## RbLiHgTe2 (I-4m2), on the lattice of CsLiHgTe2
GGA-PBEsol results
shear modulus (Hill average): 8.37 GPa
Young's modulus (Hill average): 21.42 GPa
elastic constant C11: 41.92 GPa
elastic constant C12: 3.55 GPa
elastic constant C13: 8.02 GPa

## U2Co3Si (uranium cobalt silicide) (P63/mmc, No. 194)
PBEsol+SOC results
density of states within about 0.4 eV of the Fermi level: 1.610 states/eV per atom
largest spin moment on one atom: 0.137 μB
largest orbital moment on one atom, in size: 0.087 μB

## V2Al intermetallic (I4/mmm, No. 139)
SOGGA results
bulk modulus: 163 GPa

## C6H9BrN2Se2 (C2/c, No. 15)
MACE-MPA-0+D3(BJ) (machine-learned potential) results
bulk modulus: 6 GPa

## Cu2GeSe3 (Cc)
r²SCAN results
remark: doubtful: the gap is so narrow that the bands may be crossed or inverted
calculated smallest direct gap: 0.122 eV
observed: band gap 0.81 eV (300 K, optical absorption edge)

## LuAlH6 (R-3m)
r²SCAN results
volume: 8.0 Å³ per atom

## Hf4InC3 (hafnium indium carbide) (P63/mmc, No. 194)
TPSS results
volume: 15.0 Å³ per atom

## Ni3Au2CuSn2 intermetallic (Pm, No. 6)
r2SCAN+SOC results
calculated band gap: 0.00 eV